Calculated properties

Within PBEsol, BaMn2Sb2 (Fmmm) is found to have a net spin moment of 1.5 Bohr magnetons per atom.
Within r2SCAN, Pb2MgSn3Se6 (C2/m, monoclinic) is found to have a volumetric mass density of 6.396 g/cm3, a mean distance to the closest neighbouring atom of 2.842 Å, an a-axis lattice constant of 18.59 Å, a b of 4.254 Å, a unit cell dimension c of 8.544 Å and a lattice parameter β (conventional cell) of 102.9 °.
Hf3N (P6322) was studied in PET-OMat-S (machine-learned potential), where its bulk modulus B equals 140 GPa.
CuIn (P6_3/mmc, hexagonal) (+3% uniaxial deformation along [1-100]) was studied in HSE06 (remark: doubtful: the k-mesh, or the interpolation on it, may be too coarse), where its ΔE vs. the undeformed cell equals 0.243 meV atom⁻¹ and its tension-positive uniaxial stress equals -0.680 GPa.
Within AM05, La3FeRu2Co6 (C2/m, monoclinic) is found to have a net spin moment of 0.7 Bohr magnetons per atom.
ordered ZnS0.25Se0.5Te0.25 (P4/mmm, tetragonal) was studied in PBEsol, where its average volume per atom equals 19 Å³ per atom.
CaLa2InS (P4/mmm, tetragonal) was studied in HSE06, where its bulk modulus B equals 50 GPa.
Within r2SCAN, Ga2AlSb3 (P31m, trigonal) is found to have an average volume per atom of 29 Å³ per atom.
Within PBEsol, ordered Al2CS0.5Se0.5 (I-4, tetragonal) is found to have a me* of 0.31 m_0.
Within r2SCAN+SOC, W2RuIr (I4/mmm, tetragonal) is found to have an average volume per atom of 15 Å³ per atom.
Within TPSSh, CuAu-ordered copper indium sulfide (P-4m2, tetragonal) (ε_biax = +1% in the (100) plane) is found to have an average volume per atom of 22 Å³ per atom. When unstrained CuInS2 (I-42d) is measured, the volume is 21.04 Å³/atom (diffraction).
Within PBEsol, Sc3RhIn2 (P4/mmm, tetragonal) is found to have a minimum optical phonon frequency ω_min at the Γ point (imaginary modes negative) of 75.29 1/cm.
Within HSE06+D3, Bi4Sb2Se3 (P-3m1) is found to have a calculated E_gap of 0.7 eV.
Within PBEsol, Na2Cd2F4BrCl (I4mm) is found to have a GH of 8.80 GPa, an E_VRH of 24.19 GPa, a single-crystal elastic constant C11 of 54.19 GPa, a single-crystal elastic constant C12 of 20.28 GPa and a single-crystal elastic constant C13 of 23.56 GPa.
Within PBEsol, SrZrO3 (C2/m) is found to have a direction-averaged optical dielectric constant of 4.079 and a n_avg (long-wavelength limit, mean over directions) of 2.020.
Within r2SCAN, YScIn6 (P4/mmm, tetragonal) is found to have a room-temperature resistivity of 20 μΩ cm.
Within r2SCAN, Zr4MgSn (I422, tetragonal) (at the lattice parameters of Zr4AlSn) is found to have a mean distance to the closest neighbouring atom of 2.831 Å and a ⟨d⟩ from the Mg site to its 10 NNs of 2.938 Å.
Mn2PtB2 (Cmmm, orthorhombic) was studied in MACE-MPA-0 (machine-learned potential) (remark: doubtful: it relaxed to a cell whose proportions differ from the given one's by over 8%), where its GH equals 125.9 GPa, its E_VRH equals 310.0 GPa, its polycrystalline Poisson's ratio ν (Hill average) equals 0.231, its isotropic aggregate VP equals 5.683 km s⁻¹, its transverse wave speed cT in a polycrystalline solid equals 3.361 km s⁻¹ and its Debye temperature from elastic wave velocities equals 519.2 K.
Within SOGGA11, GaAlBAs3 (P3m1, trigonal) (ε_biax = +1.5% in the (0001) plane) is found to have a ΔE vs. the undeformed cell of 4.529 meV atom⁻¹ and an average in-plane stress (tensile positive) of 2.444 GPa.
Within PET-OMAD-S (machine-learned potential), BaCaGeBi (Pmmm, orthorhombic) (at the lattice parameters of BaCaSnBi) is found to have a minimum optical phonon frequency ω_min at the Γ point (imaginary modes negative) of 48.28 1/cm.
Within LDA, Ba4Au4BiSb3 (P-43m, cubic) is found to have an average volume per atom of 31 Å³ per atom.
Within PET-OMAD-S (machine-learned potential), AlInSi2O7 (C2) is found to have a Debye temperature from elastic wave velocities of 605.5 K.
Within PET-MAD-S 1.6 (machine-learned potential), LiZn2AlO4 (I-42m, tetragonal) is found to have a GH of 49.96 GPa, an E_VRH of 132.1 GPa, a single-crystal elastic constant C11 of 155.0 GPa, a single-crystal elastic constant C12 of 97.88 GPa, a single-crystal elastic constant C13 of 111.2 GPa and a single-crystal elastic constant C33 of 163.9 GPa.
BaAs (P-6m2) was studied in PBEsol (remark: without LO-TO splitting), where its highest Γ-point phonon frequency equals 188 1/cm.